{"formula": "LaIr2B2N", "sg": "I4/mmm", "xc": "HSE03", "remark": "without LO-TO splitting", "top optical phonon [cm-1]": 1100}
{"formula": "tetragonal strontium actinium gallium oxide SrAcGaO₄", "sg": "I4mm", "xc": "r2SCAN", "remark": "without LO-TO splitting", "top optical phonon [cm-1]": 616}
{"formula": "monoclinic GeH₄", "sg": "C2/c", "case": "P = 8 GPa", "xc": "rVV10", "remark": "without LO-TO splitting", "top optical phonon [cm-1]": 2179}
{"formula": "trigonal TiHfSe₂Te₂", "sg": "P3̄m1", "xc": "r2SCAN+D3(BJ)", "remark": "without LO-TO splitting", "top optical phonon [cm-1]": 275}
{"formula": "cubic nickel aluminum phosphide NiAlP", "sg": "F4̄3m", "xc": "AM05", "remark": "without LO-TO splitting", "top optical phonon [cm-1]": 324}
{"formula": "rhombohedral intermetallic Ta₂TiNb₃", "sg": "R3̄m", "xc": "PET-OMat-S (machine-learned potential)", "remark": "without LO-TO splitting", "top optical phonon [cm-1]": 380}
{"formula": "In3AlS6", "sg": "Cm", "case": "+3.6% shear strain between [100] and [010]", "xc": "CHGNet 0.3.0+D3(BJ) (machine-learned potential)", "remark": "without LO-TO splitting", "top optical phonon [cm-1]": 484}
{"formula": "trigonal ytterbium indium antimonide YbIn₂Sb₂", "sg": "P3̄m1", "xc": "PBEsol", "remark": "without LO-TO splitting", "top optical phonon [cm-1]": 130}
{"formula": "Ti3C", "sg": "R-3c", "xc": "GFN1-xTB (tight binding)", "remark": "without LO-TO splitting", "top optical phonon [cm-1]": 466}
{"formula": "rhombohedral ZnSb₂Te", "sg": "R3m", "xc": "rev-vdW-DF2", "remark": "without LO-TO splitting", "top optical phonon [cm-1]": 193}
{"formula": "zinc-blende CdSe", "sg": "F-43m", "case": "-3% uniaxial strain along [110]", "lab value": "unstrained CdSe (zincblende, F-43m): zone-centre TO phonon 169 cm⁻¹ (300 K)", "xc": "PBE0", "remark": "without LO-TO splitting", "top optical phonon [cm-1]": 169}
{"formula": "Ge3SeS5", "sg": "R3", "case": "on the lattice of Pt3SeS5", "xc": "r2SCAN+D3(BJ)", "remark": "without LO-TO splitting", "top optical phonon [cm-1]": 350}
{"formula": "cubic AlSr₂AsO₆", "sg": "Fm3̄m", "xc": "PBEsol", "remark": "without LO-TO splitting", "top optical phonon [cm-1]": 786}
{"formula": "cubic ZrCaF₆", "case": "biaxially strained by +2.4% in the (001) plane, cell otherwise fixed", "lab value": "unstrained ZrCaF6 (Fm-3m): highest zone-centre phonon 637 cm⁻¹ (powder, 295 K, micro-Raman)", "xc": "r2SCAN", "remark": "without LO-TO splitting", "top optical phonon [cm-1]": 600}
{"formula": "trigonal Sn₃S₅Te", "sg": "P31m", "xc": "r2SCAN+rVV10", "remark": "without LO-TO splitting", "top optical phonon [cm-1]": 325}
{"formula": "orthorhombic intermetallic MgPt₂Ni", "sg": "Cmmm", "case": "+2.25% shear, axes [010] and [100]", "xc": "MACE-MPA-0 (machine-learned potential)", "remark": "without LO-TO splitting", "top optical phonon [cm-1]": 310}
{"formula": "Ag2CuSbTe4", "sg": "I-42m", "case": "+2% uniaxial strain along [100]", "xc": "LDA", "remark": "without LO-TO splitting", "top optical phonon [cm-1]": 185}
{"formula": "tetragonal intermetallic Ta₃Ru", "sg": "P4/mmm", "xc": "PET-OMAD-S (machine-learned potential)", "remark": "without LO-TO splitting", "top optical phonon [cm-1]": 190}
{"formula": "cubic Ti₂MgO₄", "case": "+1% uniaxial deformation along [001]", "xc": "r2SCAN", "remark": "without LO-TO splitting", "top optical phonon [cm-1]": 646}
{"formula": "tetragonal intermetallic Nb₃Ta₄Mo", "sg": "P4/mmm", "xc": "PET-OMat-S (machine-learned potential)", "remark": "without LO-TO splitting", "top optical phonon [cm-1]": 208}
{"formula": "trigonal intermetallic Mg₆IrCu₂", "sg": "P3̄m1", "xc": "PET-OMAD-S (machine-learned potential)", "remark": "without LO-TO splitting", "top optical phonon [cm-1]": 322}
{"formula": "rhombohedral Sr₂AsI", "sg": "R3̄m", "case": "uniaxially strained by +3% along [11̄00], zero transverse strain", "xc": "HSE06", "remark": "without LO-TO splitting", "top optical phonon [cm-1]": 149}
{"formula": "tetragonal ordered Cd₀.₅Hg₀.₅Te", "sg": "I4̄2d", "xc": "PBEsol", "remark": "without LO-TO splitting", "top optical phonon [cm-1]": 151}
{"formula": "ZrPtSSe3", "sg": "P3m1", "case": "+0.75% biaxial strain in the (0001) plane", "xc": "rVV10", "remark": "without LO-TO splitting", "top optical phonon [cm-1]": 288}